Computed values

In₄N₅Y (space group I4/mmm); hybrid DFT (HSE06); calculated smallest direct gap: 1.165 eV
FH₇Mg₄ (space group Amm2), ε_[010] = -0.5%, uniaxial; HSE06@PBE; calculated smallest direct gap: 5.946 eV
GeSi3O8 (space group Cmmm); DFT (PBE); calculated smallest direct gap: 3.914 eV
Ge₂Sc₂Te₅ (space group P-3m1), biaxial ε∥ = +0.75%, (0001) plane; hybrid DFT (HSE06); calculated smallest direct gap: 1.052 eV
Ge₇Si₃ (space group R3m), at 2 GPa; DFT (PBE); calculated smallest direct gap: 0.505 eV
zinc-blende boron phosphide, biaxial ε∥ = +1.5%, (001) plane; DFT (PBEsol); calculated smallest direct gap: 3.123 eV [measured: BP (F-43m): smallest direct gap 4.25 eV (film, photo- and electroreflectance)]
hexagonal sodium antimonide (space group P6₃/mmc); GW (G₀W₀@PBE); calculated smallest direct gap: 1.011 eV [measured: band gap 1.1 eV (hexagonal, n-type photocathode)]
CdMgO₄Zn₂ (space group Pm); GLLB-SC; calculated smallest direct gap: 2.395 eV
cadmium hafnate (CdHfO₃) (space group R3c); DFT (PBEsol); calculated smallest direct gap: 2.420 eV
wurtzite zinc telluride; HSE06@PBE; calculated smallest direct gap: 1.922 eV [measured: ZnTe (P63mc): band gap 2.3 eV (nanostructure, micro-photoluminescence of single nanowires at room temperature)]
BiN₄O₄Ta₃ (space group Cm); DFT (r2SCAN); calculated smallest direct gap: 1.755 eV
scandium(III) telluride (Sc₂Te₃), two-dimensional crystal; hybrid DFT (HSE06); calculated smallest direct gap: 1.907 eV